Simulation summary

Tl3VO4 (thallium vanadium oxide) (Imm2), uniaxially strained by +1.5% along [100]
functional: hybrid DFT (HSE06)
calculated minimum direct energy gap: 3.588 eV

GaAl2N3 (gallium aluminum nitride) (P-3m1)
functional: DFT (PBEsol)
calculated minimum direct energy gap: 3.958 eV
lab value: GaAl2N3 (alloy, P63mc): band gap 4.87 eV (film, optical transmittance and reflectance)

ordered ZnCl1.5Br0.5 (Pmm2)
functional: DFT (LDA)
calculated minimum direct energy gap: 2.964 eV

CdIn2S4 (cadmium indium sulfide) (I-42m), [001], [100] shear strain component = +4.5%
functional: PBE0+SOC
calculated minimum direct energy gap: 2.962 eV
lab value: unstrained CdIn2S4 (spinel, Fd-3m): smallest direct gap 2.62 eV (300 K, allowed transition, optical)

MgTe (magnesium telluride) (F-43m)
functional: DD-RSH-CAM
calculated minimum direct energy gap: 3.620 eV
lab value: band gap 3.5 eV (quoted in the Experimental column of Table 1)

In4AlAs3Sb2 (Imm2)
functional: DFT (r2SCAN)
calculated minimum direct energy gap: 0.176 eV

Na2Li2CaP2 (sodium lithium calcium phosphide) (R-3m)
functional: DFT (PBEsol)
calculated minimum direct energy gap: 1.332 eV

CsLiPdF6 (cesium lithium palladium fluoride) (P312)
functional: DD-RSH-CAM
calculated minimum direct energy gap: 9.239 eV

CsRbCd2P2 (P4mm), -1.6% biaxial strain in the (001) plane
functional: mTASK
calculated minimum direct energy gap: 1.586 eV

Li2Ta2SeS3 (P3m1)
functional: hybrid DFT (HSE06)
calculated minimum direct energy gap: 1.765 eV

YN (yttrium nitride) (P63/mmc), [1-100], [11-20] shear strain component = +3%
functional: evGW0@r2SCAN
calculated minimum direct energy gap: 1.999 eV
lab value: unstrained YN (Fm-3m): smallest direct gap 1.45 eV (powder, optical absorption edge)

Al3P2As (C2/m)
functional: hybrid DFT (HSE06)
calculated minimum direct energy gap: 1.250 eV